Computed values

TlI (R3m) / r²SCAN+rVV10 / V/N: 44.9 Å^3/atom; vs expt.: TlI (Pm-3m): volume = 36.99 Å³/atom (diffraction)
RbCa2Ta3O10 (P4/mmm) / DFT-r2SCAN / modulus of elasticity in shear: 35.6 GPa / tensile modulus: 96 GPa
YLiTe2 (No. 164) / DFT-r2SCAN / V/N: 29.0 Å^3/atom
Ni2Os(CN)6 (P-31m) / DFT-r2SCAN / magnetic moment per atom: 0.00 μ_B/atom